Benchmark for C6H9IS3 (P-1)

Volume. Calculations give 13.44 Å³/atom with r²SCAN+rVV10. Experiment gives 13.87 Å³/atom (200 K, diffraction).